DFT results

RuCuZn [P4/nmm, tetragonal] by GGA-PBEsol → D(E) averaged from about 0.2 eV below to about 0.2 eV above EF 0.472 states/eV per atom, G_VRH 81.24 GPa, E_VRH 211.5 GPa, elastic constant C11 324.1 GPa, elastic constant C12 100.9 GPa, elastic constant C13 152.9 GPa
ordered Ga0.4Al0.6N [I4/mmm, tetragonal], [110]–[001] shear strain: +3.6% by TASK → calculated band-gap energy 3.2 eV; vs measured: Ga0.4Al0.6N (alloy, wurtzite, P63mc): band gap 4.72 eV (film, 295 K, optical transmission)
MgGa2SiN4 [I-42m, tetragonal] by GW (G0W0@r2SCAN) → calculated band-gap energy 4.6 eV
Ga4AlAs3N2 [C2, monoclinic], under 12 GPa pressure by r²SCAN → V/N 16 Å^3/atom
B2 CoSi, -2.25% isotropic strain within the (001) plane by DFT-LDA → min. optical phonon freq. at Γ (imag. as negative) 272.4 1/cm
Zn3S2Se [Cmc21] by HSEsol → calculated band-gap energy 3.0 eV
Sc5Co4Ni [P4/mmm, tetragonal], [100] axis strained by +2.4%, remaining dimensions unchanged by HSE → stress along the uniaxial loading direction (positive for tension) 3.738 GPa
Hf2MoN [Immm] by HSE → calculated band-gap energy 0.0 eV